C6H15ClN2S (P-1): calculated and measured properties

Volume: calculated: r2SCAN+rVV10 9.09 Å³/atom | measured: 9.73 Å³/atom (292 K, diffraction)